Calculated properties

formula  space group  case  measured  theory  remark  top zone-centre optical mode [cm^-1]
MgCu4Sn  F-43m  +2% biaxial strain in the (001) plane  -  HSEsol  without LO-TO splitting  297
BaMg3O4  Cmmm  -  -  BEEF-vdW  without LO-TO splitting  560
LaNiCuZn  R3m  -  -  PET-OMat-S (machine-learned potential)  without LO-TO splitting  215
MgHfCu2  P4/mmm  -  -  PET-OMat-S (machine-learned potential)  without LO-TO splitting  244
Ti3Sn  Pm-3m  uniaxial strain ε = +1% along [111]  -  vdW-DF-cx  without LO-TO splitting  249
post-perovskite MgSiO3  -  -  MgSiO3 (R-3): highest zone-centre phonon = 802 cm⁻¹ (powder, 293 K, Raman spectroscopy)  rigid-ion Morse (force field)  without LO-TO splitting  935
Li2AgAsS4  I-42m  +3% biaxial strain in the (100) plane  -  DFT-PBEsol  without LO-TO splitting  384
MgHfN2  R-3m  -  -  DFT-PBEsol  without LO-TO splitting  649
Ga2PbBr6  R3  -  -  rVV10  without LO-TO splitting  292
BeZn2S3  P3m1  -  -  DFT-PBEsol  without LO-TO splitting  589
ordered Na0.5Li0.5AuPbTe2  P2  uniaxial [100] strain of -3%, laterally clamped  -  DFT-HSE06  without LO-TO splitting  220
PtAl4  R-3m  -  -  DFT-PBEsol  without LO-TO splitting  364
cinnabar-type HgSe  P3_221  +3% equibiaxial strain in (11-20), other strain components zero  unstrained HgSe (F-43m): highest zone-centre phonon = 133 cm⁻¹ (90 K, Raman scattering)  rVV10  without LO-TO splitting  202
MgVO3  Cmcm  +1.6% (100) biaxial strain  -  DFT-PBEsol  without LO-TO splitting  954
Mg2Ge  P-62m  -  -  DFT-PBEsol  without LO-TO splitting  306
coesite (SiO2)  -  -1.2% (100) biaxial strain  unstrained SiO2 (rutile (stishovite), P42/mnm): highest zone-centre phonon = 967 cm⁻¹ (Raman scattering)  DFT-r2SCAN  without LO-TO splitting  1253
Mo4Al3Pt  Cmm2  -  -  PET-OMat-S (machine-learned potential)  without LO-TO splitting  381
LiCdAlS3  Cm  -  -  SevenNet-0 (machine-learned potential)  without LO-TO splitting  443
ordered LuCl1.5I1.5  P-6  -  -  PET-MAD-S 1.6 (machine-learned potential)  without LO-TO splitting  283
KHBrI  Pm  -  -  DFT-r2SCAN  without LO-TO splitting  1687
ZnY2GeO6  R-3  -  -  DFT-r2SCAN  without LO-TO splitting  718
ilmenite-type MnNiO3  -  -  -  DFT-r2SCAN  without LO-TO splitting  665
RuRhCdSn  F-43m  at the lattice parameters of RuRhZnSn  -  HISS  without LO-TO splitting  246
LiCdBO3  P-1  -  -  DFT-r2SCAN  without LO-TO splitting  1265